Computed values

At the r2SCAN level, tetragonal Bi2ClNdO4 (102) (No. 123) (outermost layer O, subsurface O and Bi, from the bulk band edges) (remark: 4f levels left out) shows an E_vac − E_VBM of 6.02 eV.

At the HSE06 level, tetragonal BeLiP (101) (No. 129) (outermost layer Li, subsurface Be, from the bulk band edges) shows an E_vac − E_VBM of 3.76 eV.

At the r2SCAN level, the (001) surface of alpha-Sr2V2O7 (P-1) (ending in O over O and SrO2, from the bulk band edges) shows an E_vac − E_VBM of 6.95 eV.

Measurements on Sb2Se3 (orthorhombic, Pbnm setting, Pnma) find an ionisation energy of 5.13 eV ((100) face, XPS valence band edge and secondary electron cut-off). At the HSE06 level, orthorhombic Sb2Se3 (110) (No. 43) (outermost layer SbSe, subsurface Se, from the bulk band edges) shows an E_vac − E_VBM of 4.67 eV.

According to r2SCAN, half-Heusler NiSbTb (110) (No. 216) (outermost layer NiSbTb, subsurface NiSbTb, from the bulk band edges) (remark: 4f levels left out) has an E_vac − E_VBM of 3.73 eV.

At the r2SCAN level, rhombohedral O6SnSr4 (10-11) (No. 167) (outermost layer O, subsurface 2 Sr, from the bulk band edges) shows an E_vac − E_VBM of 4.02 eV.

At the r2SCAN+rVV10 level, triclinic C14H26Cu2N4O10 (11-1) (No. 2) (outermost layer H (out of HO), subsurface O (out of HO) and H2O, from the bulk band edges) shows an E_vac − E_VBM of 5.04 eV.

According to r2SCAN, hexagonal CuGdO2 (10-11) (No. 194) (outermost layer a half layer of Gd, subsurface O, from the bulk band edges) has an E_vac − E_VBM of 3.48 eV.

At the HSE06 level, triclinic C2CuN2S2 (001) (No. 2) (outermost layer S, subsurface C, from the bulk band edges) shows an E_vac − E_VBM of 6.95 eV.

At the r2SCAN+rVV10 level, the (001) surface of BaZnS2 (Pnma) (ending in S over Ba, from the bulk band edges) shows an E_vac − E_VBM of 5.49 eV.

According to HSE06, orthorhombic Ca3SrTe4 (221) (No. 65) (outermost layer Ca2Te2, subsurface SrCaTe2, from the bulk band edges) has an E_vac − E_VBM of 4.99 eV.

According to HSE06, monoclinic CdMg5O6 (10-1) (No. 12) (outermost layer O, subsurface Mg5CdO4, from the bulk band edges) has an E_vac − E_VBM of 5.55 eV.

At the r2SCAN level, tetragonal InPS4 (112) (No. 82) (outermost layer S, subsurface 2 S, from the bulk band edges) shows an E_vac − E_VBM of 7.27 eV.

At the r2SCAN+U level, trigonal MnNiO8Se2 (0001) (No. 164) (outermost layer O, subsurface a half layer of Mn and Se, from the bulk band edges) shows an E_vac − E_VBM of 6.95 eV.

According to r2SCAN+rVV10, triclinic C7H12Li2O11S (1-10) (No. 2) (outermost layer Li, subsurface O and H, from the bulk band edges) has an E_vac − E_VBM of 5.40 eV.

According to r2SCAN, the (110) surface of BaAuSeF (Cmme) (ending in half a plane of Au over BaSeF, from the bulk band edges) has an E_vac − E_VBM of 4.22 eV.

According to HSE06, hexagonal FeLa3MnS7 (10-10) (No. 173) (outermost layer a half layer of Mn, subsurface S, from the bulk band edges) has an E_vac − E_VBM of 5.35 eV.

According to r2SCAN+rVV10, monoclinic As3SbSn2Zn2 (100) (No. 5) (outermost layer a half layer of As, subsurface ZnSn, from the bulk band edges) has an E_vac − E_VBM of 4.88 eV.

According to HSE06, the (100) surface of TiV2O4 (Fd-3m) (ending in V2O4 over Ti, from the bulk band edges) has an E_vac − E_VBM of 4.01 eV.

At the r2SCAN+rVV10 level, the (100) surface of Sr3InP3 (Pnma) (ending in P over Sr, from the bulk band edges) shows an E_vac − E_VBM of 3.22 eV.

At the r2SCAN+rVV10 level, triclinic Nb2Se9 (10-1) (No. 2) (outermost layer Se, subsurface Se and Se, from the bulk band edges) shows an E_vac − E_VBM of 4.90 eV.

At the HSE06 level, the (011) surface of CaYCuS3 (Cmcm) (ending in Cu over S, from the bulk band edges) shows an E_vac − E_VBM of 6.42 eV.

At the HSE06 level, cubic Cr4GaNiSe8 (111) (No. 216) (outermost layer a half layer of Cr, subsurface Ni, from the bulk band edges) shows an E_vac − E_VBM of 5.53 eV.

According to r2SCAN+U, the (101) surface of Th2S3-type Ti2O3 (Pnma) (ending in O over O and TiO, from the bulk band edges) has an E_vac − E_VBM of 4.69 eV.